Computed values

| Crystal | Space group | Case | measured | Theory | Remark | Result |
|---|---|---|---|---|---|---|
| SrNi₄CuSi₃ | Cmcm | double counting: fixed, bands: r2scan, kelvin: 600 | - | r²SCAN+DMFT at 600 K with a fixed double counting, paramagnetic | - | paramagnet's gap by DMFT 0.0 eV; mass enhancement by DMFT 1.14 |
| Zn3PtO5 | Pmn21 | no spin | - | r²SCAN | - | density 7.63 g/cm³; cohesive energy 3.99 eV/atom |
| CaYCuO3 | P21/c | - | - | r²SCAN | - | volume 14.9 Å³/atom |
| AcFeNiGe₂ (116) | I4̄m2 | - | - | r²SCAN | - | surface energy 1.13 J/m2 |
| NaNiO₂ (sodium nickel oxide) | C2/c | - | NaNiO2 (monoclinic Jahn-Teller distorted layered structure, C2/m): ordered moment 1 μB (powder, for Ni, neutron diffraction) | r²SCAN | the magnetic order is undecided | largest atomic moment 0.85 μB; magnetisation 0.30 T; lead of parallel spins over the best other order 1 meV per magnetic atom |
| Ag₂AlSn₃Ge₃ | Pmma | - | - | r²SCAN | - | formation energy 0.03 eV/atom |
| thoreaulite (SnTa₂O₆) | - | - | - | r²SCAN | - | density 8.20 g/cm³; cohesive energy 6.77 eV/atom |
| Zn₃Sb₂As₄ | C2/c | - | - | r²SCAN+rVV10 | - | density 5.31 g/cm³; energy above competing phases 20 meV/atom; cohesive energy 2.68 eV/atom |
| YCu₅O₄ | C2/c | - | - | r²SCAN+rVV10 | - | net magnetic moment 0.00 μB/atom |
| Pa₂GeS | P4/mmm | - | - | r²SCAN | - | formation energy -1.14 eV/atom |
| ZnAu₂SiS₄ | I4̄ | - | - | r²SCAN | - | net magnetic moment 0.00 μB/atom |
| NO₂ (nitrogen dioxide) | Pnma | - | - | rev-vdW-DF2 | - | calculated band gap 1.49 eV |
| Ag₂RuCO₂F₆ (001) | P1̄ | - | - | r²SCAN | - | surface energy 0.07 J/m2 |
| Sr₂IrSiSe₆ | P2₁ | - | - | r²SCAN | - | net magnetic moment 0.00 μB/atom |
| CuAlBPN₄ | I4̄ | - | - | r²SCAN | - | bulk modulus 268 GPa |
| ScMg₂Si₂ | P2₁/c | - | - | r²SCAN | - | formation energy -0.36 eV/atom |